First-principles data

CoGa2O4 [Fd-3m]; r2SCAN meta-GGA; site magnetic moment (max.) 2.45 μB; saturation magnetisation μ_0M_s 0.00 T; energy change from FM to the most stable non-FM ordering -14 meV per magnetic atom
Dy3Co2In2 [Cmmm, #65]; r2SCAN meta-GGA (remark: 4f moments left out); site magnetic moment (max.) 1.48 μB; saturation magnetisation μ_0M_s 0.00 T; magnitude of the spin polarization at the Fermi level 0.00 %; energy change from FM to the most stable non-FM ordering -201 meV per magnetic atom
DyCo4In [F-43m]; r2SCAN meta-GGA (remark: 4f moments left out); site magnetic moment (max.) 1.82 μB; saturation magnetisation μ_0M_s 0.84 T; magnitude of the spin polarization at the Fermi level 57 %; energy change from FM to the most stable non-FM ordering 31 meV per magnetic atom [lab value: saturation moment per atom = 0.9283 μB (5 K, SQUID magnetization along the easy axis [001])]
SrGaIrO6 [P312, #149]; r2SCAN meta-GGA (remark: the magnetic order is undecided); site magnetic moment (max.) 0.68 μB; saturation magnetisation μ_0M_s 0.00 T
Mn5Co3 [Cmmm, #65]; r2SCAN meta-GGA; site magnetic moment (max.) 3.41 μB; saturation magnetisation μ_0M_s 1.67 T; magnitude of the spin polarization at the Fermi level 87 %
NiAl7Ru8O32 [P-1, #2]; r2SCAN meta-GGA; site magnetic moment (max.) 1.40 μB; saturation magnetisation μ_0M_s 0.00 T
Pr5Pb2Bi2 [Cmce, #64]; r2SCAN meta-GGA (remark: 4f moments left out; the magnetic order is undecided); site magnetic moment (max.) 0.13 μB; saturation magnetisation μ_0M_s 0.03 T; magnitude of the spin polarization at the Fermi level 32 %; energy change from FM to the most stable non-FM ordering 2 meV per magnetic atom
WMn3Ni12 [Im-3m]; r2SCAN meta-GGA; site magnetic moment (max.) 3.67 μB; saturation magnetisation μ_0M_s 1.07 T; magnitude of the spin polarization at the Fermi level 36 %; energy change from FM to the most stable non-FM ordering 39 meV per magnetic atom
Sc2FeSi2 [C2/m, #12]; r²SCAN+rVV10; site magnetic moment (max.) 1.87 μB; saturation magnetisation μ_0M_s 0.00 T; magnitude of the spin polarization at the Fermi level 0.00 %; energy change from FM to the most stable non-FM ordering -70 meV per magnetic atom
Nd4NiMn3O12 [P-1, #2]; r²SCAN+U (remark: 4f moments left out); site magnetic moment (max.) 3.36 μB; saturation magnetisation μ_0M_s 0.65 T; energy change from FM to the most stable non-FM ordering 16 meV per magnetic atom
Hf24VGe15 [Imm2, #44]; r2SCAN meta-GGA; site magnetic moment (max.) 1.41 μB; saturation magnetisation μ_0M_s 0.02 T; magnitude of the spin polarization at the Fermi level 0.00 %; energy change from FM to the most stable non-FM ordering 5 meV per magnetic atom
Cu6GaO8 [Fm-3m]; r2SCAN meta-GGA (remark: the magnetic order is undecided); site magnetic moment (max.) 0.57 μB; saturation magnetisation μ_0M_s 0.06 T; magnitude of the spin polarization at the Fermi level 85 %; energy change from FM to the most stable non-FM ordering -58 meV per magnetic atom
KGdTe2 [R-3m]; r²SCAN+rVV10; site magnetic moment (max.) 7.03 μB; saturation magnetisation μ_0M_s 0.00 T; energy change from FM to the most stable non-FM ordering -1 meV per magnetic atom
Lu7Y8MnO16(O2)8 [P1, #1]; r2SCAN meta-GGA (remark: the magnetic order is undecided); site magnetic moment (max.) 3.26 μB; saturation magnetisation μ_0M_s 0.08 T; energy change from FM to the most stable non-FM ordering 0.0 meV per magnetic atom
Pb16AuZr15O48 [P1]; r2SCAN meta-GGA (remark: the magnetic order is undecided); site magnetic moment (max.) 0.34 μB; saturation magnetisation μ_0M_s 0.01 T; energy change from FM to the most stable non-FM ordering 0.0 meV per magnetic atom
LaCrO4 [P21/c, #14]; r²SCAN+rVV10; site magnetic moment (max.) 0.75 μB; saturation magnetisation μ_0M_s 0.14 T; energy change from FM to the most stable non-FM ordering 2 meV per magnetic atom
Y2NiMnO6 [P21/c]; r2SCAN meta-GGA; site magnetic moment (max.) 2.60 μB; saturation magnetisation μ_0M_s 0.54 T [lab value: ordered moment = 3.12 μB (for Mn, 10 K, neutron powder diffraction), saturation moment per atom = 0.497 μB (polycrystal, 5 K, magnetization up to 5 T)]
Sr8Cu8ClF31 [Cm, #8]; r²SCAN+U (remark: the magnetic order is undecided); site magnetic moment (max.) 0.80 μB; saturation magnetisation μ_0M_s 0.00 T; energy change from FM to the most stable non-FM ordering -0.6 meV per magnetic atom
ordered FeGa0.5Al0.5 [Pmmm, #47]; r2SCAN meta-GGA; site magnetic moment (max.) 2.57 μB; saturation magnetisation μ_0M_s 0.00 T; magnitude of the spin polarization at the Fermi level 0.00 %; energy change from FM to the most stable non-FM ordering -31 meV per magnetic atom
MnRuAs2 [Pmc21]; r2SCAN meta-GGA; site magnetic moment (max.) 3.32 μB; saturation magnetisation μ_0M_s 0.56 T; magnitude of the spin polarization at the Fermi level 5 %; energy change from FM to the most stable non-FM ordering 31 meV per magnetic atom
Ti2Ta3Mo4 [I4/mmm, #139]; r2SCAN meta-GGA (remark: the magnetic order is undecided); site magnetic moment (max.) 0.32 μB; saturation magnetisation μ_0M_s 0.06 T; magnitude of the spin polarization at the Fermi level 7 %; energy change from FM to the most stable non-FM ordering 0.0 meV per magnetic atom
Ca2NiTeO6 [P21/c, #14]; r²SCAN+U; site magnetic moment (max.) 1.71 μB; saturation magnetisation μ_0M_s 0.00 T; energy change from FM to the most stable non-FM ordering -5 meV per magnetic atom
Nb4VS8 [P63/mmc, #194]; r2SCAN meta-GGA (remark: the magnetic order is undecided); site magnetic moment (max.) 1.77 μB; saturation magnetisation μ_0M_s 0.09 T; magnitude of the spin polarization at the Fermi level 11 %; energy change from FM to the most stable non-FM ordering 0.0 meV per magnetic atom
NdCo9Ga4 [I4/mcm, #140]; r2SCAN meta-GGA (remark: 4f moments left out; the magnetic order is undecided); site magnetic moment (max.) 1.93 μB; saturation magnetisation μ_0M_s 0.86 T; magnitude of the spin polarization at the Fermi level 39 %; energy change from FM to the most stable non-FM ordering 2 meV per magnetic atom